DFT results

Within PET-MAD-S 1.6 (machine-learned potential), ScBi2TiO6 (R3) is found to have a volume of 12.9 Å³ per atom.
Cd2Zn2S3Se (P3m1) (+0.5% biaxial strain in the (0001) plane) was studied in Stillinger-Weber (force field), where its volume equals 23.0 Å³ per atom.
Hf4AuCuAl6 (C2/m, monoclinic) (-0.5% biaxial strain in the (001) plane) was studied in PET-OMat-S (machine-learned potential), where its volume equals 16.9 Å³ per atom.
Within Tersoff (force field), ordered Si0.5Ge0.5 (Imm2, orthorhombic) (-2.25% biaxial strain in the (100) plane) is found to have a volume of 20.6 Å³ per atom.
Within MACE-MPA-0 (machine-learned potential), hexagonal BaVSe3 (-3% biaxial strain in the (0001) plane) is found to have a volume of 23.9 Å³ per atom. In experiments on unstrained BaVSe3 (P63/mmc), the volume is 24.87 Å³/atom (diffraction).
Within DFT-PBEsol, RuCo6Ni (Pm, monoclinic) (-0.75% uniaxial strain along [001]) is found to have a volume of 10.8 Å³ per atom.
Within MACE-MPA-0+D3(BJ) (machine-learned potential), Sn (I4/mmm, tetragonal) is found to have a volume of 36.3 Å³ per atom. When Sn (I41/amd) is measured, the volume is 27.06 Å³/atom (298 K, diffraction).
Al4C2Sn (R3m) was studied in DFT (LDA), where its volume equals 15.0 Å³ per atom.
Within SevenNet-l3i5 (machine-learned potential), Nb3S4 (P63/m) is found to have a volume of 19.8 Å³ per atom.
zinc-blende CdTe (F-43m) (+2.4% uniaxial strain along [110]) was studied in PET-OMat-S+D3(BJ) (machine-learned potential), where its volume equals 34.9 Å³ per atom. In the lab, unstrained CdTe (F-43m) shows a volume of 34.01 Å³/atom (diffraction).
Mg14ZnSb (P-6m2, hexagonal) was studied in DFT (r2SCAN), where its volume equals 21.8 Å³ per atom.
Pb4C3Ge (P3m1) was studied in rev-vdW-DF2, where its volume equals 22.0 Å³ per atom.
Within PET-OMat-S+D3(BJ) (machine-learned potential), Ta2O5 (Pmm2, orthorhombic) (+1.2% biaxial strain in the (001) plane) (remark: doubtful) is found to have a volume of 12.8 Å³ per atom. In the lab, unstrained Ta2O5 (Pmmm) shows a volume of 12.73 Å³/atom (diffraction).
rutile NbO2 was studied in vdW-DF2, where its volume equals 12.6 Å³ per atom. Experiment gives NbO2 (I41/a) a volume of 11.72 Å³/atom (diffraction).
HfTi3Si2Ge2 (Pm, monoclinic) was studied in PET-OMAD-S (machine-learned potential), where its volume equals 15.6 Å³ per atom.
B2NP (Cmm2) (at 6 GPa) was studied in PBE+D3(BJ), where its volume equals 10.9 Å³ per atom.